[Stillinger-Weber (force field)] hexagonal CdTe: minimum optical phonon frequency ω_min at the Γ point (imaginary modes negative) = 53.28 cm⁻¹
[optB88-vdW] CoAuAs2S2 [No. 4], (010)-plane biaxial strain: -3%: electronic density of states near the Fermi level (within about 0.4 eV) = 0.487 states/eV per atom
[optB88-vdW] LuYZrTa [Pmm2]: cell volume per atom = 24.2 Å^3/atom
[PBE+D3(BJ)] PbSnP2 [No. 160], (0001) plane strained biaxially by +4.5%, remaining dimensions unchanged (remark: doubtful): strain energy = 29.76 meV per atom
[SCAN] SnSe2, atomically thin sheet, strained +3% along both in-plane axes: strain energy = 18.37 meV per atom, average in-plane stress (tensile positive) = 2.061 N/m
[mBJ] PbSi4C5 [No. 160], (0001)-plane biaxial strain: +2.4%: calculated band gap = 0.91 eV
[AM05] YGaAl2N4 [No. 8] (remark: doubtful: it includes the strain energy of another functional's geometry): ΔHf = -1.16 eV atom⁻¹
[PBEsol] Cs2LiVO4 [No. 36]: lattice constant a = 5.999 Å, b-axis lattice constant = 12.12 Å, c-axis length = 8.135 Å, ρ_calc = 4.353 g/cm3, average nearest-neighbor distance ⟨dNN⟩ = 2.073 Å, shortest center-to-vertex distance in the Li coordination polyhedron = 1.904 Å [experimental value: a = 6.105, b = 12.226, c = 8.155 Å (on the paper's own axes)]
[r²SCAN] Cu5Sn3 [No. 187]: electronic density of states near the Fermi level (within about 0.2 eV) = 0.289 states/eV per atom
[HSE06@PBE] GeSSe, atomically thin sheet, at the lattice parameters of SnSSe: calculated band gap = 1.10 eV
[PBE] PtFe [No. 221] (remark: not the ground state): ρ_calc = 14.60 g/cm3, average nearest-neighbor distance ⟨dNN⟩ = 2.646 Å, lattice constant a = 3.056 Å, average nearest-neighbor distance at the 8-coordinate Pt site = 2.646 Å [experimental value: PtFe (P4/mmm): density 15.5 g/cm³ (equiatomic permanent-magnet alloy)]
[PBE] Sr2RuNbO6 [No. 87], (001)-plane biaxial strain: +2.25%: magnetic moment per atom = 0.10 μB per atom
[PBEsol] LiFeN [No. 186], +1.5% axial strain along [0001] at fixed cross-section: average nearest-neighbor distance ⟨dNN⟩ = 1.919 Å, shortest center-to-vertex distance in the Fe coordination polyhedron = 1.760 Å, d_max from Fe to its first coordination shell = 1.760 Å
[PBE+U] LiAlMnO4 [No. 62]: cell volume per atom = 9.6 Å^3/atom
[PBEsol] Hf3VO8 [No. 12], +3% strain applied along the [010] axis: largest single-site spin moment (m_max) = 0.799 μB, strain energy = 9.588 meV per atom, uniaxial tensile stress (negative in compression) = 8.764 GPa
[Stillinger-Weber (force field)] CdZnSSe [No. 156], (0001)-plane biaxial strain: -1.2% (remark: without LO-TO splitting): top zone-centre optical mode = 430 cm⁻¹
[r²SCAN] BiPd [No. 14]: d_min(Pd–any atom) = 2.851 Å
[EAM (force field)] Mg3Ag13 [No. 99], (001)-plane biaxial strain: -2%: cell volume per atom = 17.7 Å^3/atom
[TASK] Cd5Hg3Te8 [No. 8]: directionally averaged hole effective mass (harmonic mean) = 0.172 m_0
[LDA (VWN)] CaGa2Se4 [No. 82]: calculated direct gap Eg,dir = 2.081 eV
[r²SCAN] TiNbN2 [P4/mmm], +2% uniaxial strain along [100]: cell volume per atom = 10.2 Å^3/atom
[PBEsol] ZrTiSi4 [No. 12], (100)-plane biaxial strain: -0.8%: calculated band gap = 0.00 eV
[PET-OMat-S (machine-learned potential)] Sc2InAlN4 [No. 47], (001)-plane biaxial strain: +0.75%: strain energy = 1.625 meV per atom, average in-plane normal stress (+ tensile, − compressive) = 3.068 GPa
[PET-OMAD-S (machine-learned potential)] diamond-cubic Ge [Fd-3m]: cell volume per atom = 22.8 Å^3/atom [experimental value: volume 22.63 Å³/atom (298 K, diffraction)]